{"formula": "Mn3GeN", "sg": "Pm-3m, No. 221", "experimental value": "Mn3GeN (T4 tetragonal, I4/mcm): saturation moment per atom = 0.158 μB (approximate, extrapolated to 0 K and infinite field)", "xc": "r²SCAN", "net moment [μB per atom]": 0.72}
{"formula": "KSn2IrS6", "sg": "P6_3/mcm, No. 193", "case": "spin-paired calculation", "xc": "GGA-PBE", "energy of formation [eV per atom]": -0.68}
{"formula": "CsNiO2", "sg": "I-42d, No. 122", "xc": "PBE+U", "density [g/cm³]": 5.08}
{"formula": "La2YZr2Si4", "sg": "Pc", "xc": "r²SCAN", "shear modulus [GPa]": 52, "Young's modulus [GPa]": 130}
{"formula": "SrAu2Al2", "sg": "P4/nmm", "xc": "r²SCAN", "volume [Å³ per atom]": 21.2}
{"formula": "orthorhombic LiMgN", "experimental value": "LiMgN (alloy, Fm-3m): band gap = 3.2 eV (photoacoustic spectroscopy)", "xc": "r2SCANh", "theoretical band gap [eV]": 3.60}
{"formula": "RbAuF2", "sg": "R-3m", "xc": "r²SCAN", "volume [Å³ per atom]": 25.8}
{"formula": "CsBaRhH6", "sg": "F-43m, No. 216", "xc": "r²SCAN", "density [g/cm³]": 4.29, "energy above competing phases [meV/atom]": 7, "cohesive energy [eV/atom]": 2.98}
{"formula": "NaScSe2", "sg": "P21/m", "xc": "r²SCAN", "theoretical least direct gap [eV]": 1.63}
{"formula": "Rb2CoS2", "sg": "Ibam, No. 72", "xc": "r2SCAN+rVV10", "density [g/cm³]": 3.54, "energy above competing phases [meV/atom]": -48, "cohesive energy [eV/atom]": 3.60}
{"formula": "ScHfN2", "sg": "R-3m, No. 166", "xc": "r²SCAN", "bulk modulus [GPa]": 244, "shear modulus [GPa]": 186, "Young's modulus [GPa]": 444}
{"formula": "CsVTe2", "sg": "C2/m", "xc": "r2SCAN+rVV10", "theoretical least direct gap [eV]": 0.09}
{"formula": "PbZnF4", "sg": "I41/a", "xc": "r²SCAN", "density [g/cm³]": 6.46, "energy above competing phases [meV/atom]": 30, "cohesive energy [eV/atom]": 3.85}
{"formula": "Sc3Pb", "sg": "Pm-3m, No. 221", "xc": "r²SCAN", "largest atomic moment [μB]": 0.68, "magnetisation [T]": 0.34, "size of the spin polarisation at Fermi level [%]": 61, "lead of parallel spins over the best other order [meV per magnetic atom]": 50}
{"formula": "CrVO3", "sg": "R3c, No. 161", "case": "start: HSE06", "xc": "G0W0@HSE06", "band gap by G0W0 from HSE06 [eV]": 3.26, "least direct gap within one spin by G0W0 from HSE06 [eV]": 3.29, "splitting of the conduction edge between the spins by G0W0 from HSE06 [eV]": 0.00, "splitting of the valence edge between the spins by G0W0 from HSE06 [eV]": 0.00}
{"formula": "Zn3Cr3O8", "sg": "R-3m", "xc": "r2SCAN+U", "net moment [μB per atom]": 0.57}
{"formula": "Na2LaBiO4", "sg": "P2/c, No. 13", "xc": "r²SCAN", "net moment [μB per atom]": 0.00}
{"formula": "NaBeAs", "sg": "P6_3/mmc, No. 194", "xc": "HSEsol", "energy of formation [eV per atom]": -0.49}
{"formula": "Er2NiSb2", "sg": "P-4m2, No. 115", "xc": "r²SCAN", "density [g/cm³]": 8.81, "energy above competing phases [meV/atom]": 11, "states at Fermi level [per eV per atom]": 0.11}
{"formula": "GaSbTe", "sg": "Pmc2_1, No. 26", "xc": "rev-vdW-DF2", "net moment [μB per atom]": 0.00}
{"formula": "InSBr", "sg": "P2_1/c, No. 14", "xc": "r²SCAN", "energy of formation [eV per atom]": -0.88}
{"formula": "eitelite Na2Mg(CO3)2", "xc": "PBE0", "net moment [μB per atom]": 0.00}
{"formula": "γ-Na2UF6", "xc": "r2SCAN+U", "energy of formation [eV per atom]": -3.61}
{"formula": "NaAlF4", "sg": "Cmcm, No. 63", "xc": "AFQMC on the volume (against r2SCAN+rVV10)", "correction by AFQMC to the volume [%]": 2.4}